First-principles data

- RuLa4 (I41/amd, #141): r2SCAN D_calc 6.30 g cm⁻³, E_hull (compound itself excluded from the hull) -44 meV atom⁻¹, energy of cohesion 4.65 eV/atom, N(E_F) 1.03 per eV per atom
- Cr2KTe4 (R-3m, #166): r2SCAN+rVV10 magnetic moment 0.00 μ_B/atom
- ZrCu2CaO4 (Pbcm, #57): r2SCAN magnetic moment 0.00 μ_B/atom
- Hf3Te2 (I4/mmm, #139): optB86b-vdW interlayer sliding barrier 8.30 meV/Å^2, interlayer slip barrier (harder-to-shear interface if there are two) 8.30 meV/Å^2
- Cd3S3HCl (C2/c, #15): r2SCAN D_calc 3.99 g cm⁻³, E_hull (compound itself excluded from the hull) 31 meV atom⁻¹, energy of cohesion 2.72 eV/atom
- Pd3Ge (Pnma, #62), He in an interstitial position: r2SCAN Δμ_tot of the cell upon incorporation of a single He atom 0.00 μ_B
- CuPt7Y6(3-1-21) surface (R-3, #148): r2SCAN surface energy per unit area 1.31 J/m^2
- InLa4RbTe4 (P2/m, #10): PBEsol incompressibility 39 GPa
- SrPd5Si (P4/mmm): r2SCAN V/N 17.1 Å^3/atom
- Pt6La4CaNaAs6 (R-3, #148): PBEsol rigidity modulus 38 GPa, E 102 GPa
- Ru2VTi (Fm-3m, #225): r2SCAN formation enthalpy -0.55 eV/atom
- InZnAsTe (Pmn21, #31): r2SCAN+rVV10 rigidity modulus 26 GPa, E 69 GPa
- SnSr6O8 (Fm-3m, #225): HSE06 magnetic moment 0.00 μ_B/atom
- PbS (Cmcm, #63): r2SCAN+rVV10 V/N 25.8 Å^3/atom [lab value: PbS (Fm-3m): volume = 26.06 Å³/atom (250 K, diffraction)]
- ordered Cd0.5Zn0.5Ga2Se2S2 (P-42m, #111): r2SCAN formation enthalpy -0.79 eV/atom
- Cu3CdO4 (Pm-3n): r2SCAN+U incompressibility 177 GPa
- IrNiGe2 (Pmc21, #26): r2SCAN+rVV10 V/N 14.3 Å^3/atom
- Ni3Si2 (Pmma, #51): r2SCAN formation enthalpy -0.46 eV/atom [lab value: Ni3Si2 (Cmc21): formation enthalpy = -55.5 kcal/mol (298 K)]
- Zr8N9(0001) surface (P-3m1, #164): r2SCAN adsorption energy of the undissociated H2O molecule with the r²SCAN meta-GGA -0.44 eV
- BiNa3O4 (P2/c, #13): r2SCAN rigidity modulus 45 GPa, E 111 GPa
- InAlSiS4 (I222): PBEsol magnetic moment 0.00 μ_B/atom
- BiPb2KSe2S2 (R-3m, #166): r2SCAN+rVV10 D_calc 6.48 g cm⁻³, E_hull (compound itself excluded from the hull) 10 meV atom⁻¹, energy of cohesion 3.45 eV/atom
- TiCs3S3 (C2/m, #12): HSE06 calculated band-gap energy 1.25 eV
- PtPd3Sb4 (P2/m, #10): r2SCAN incompressibility 120 GPa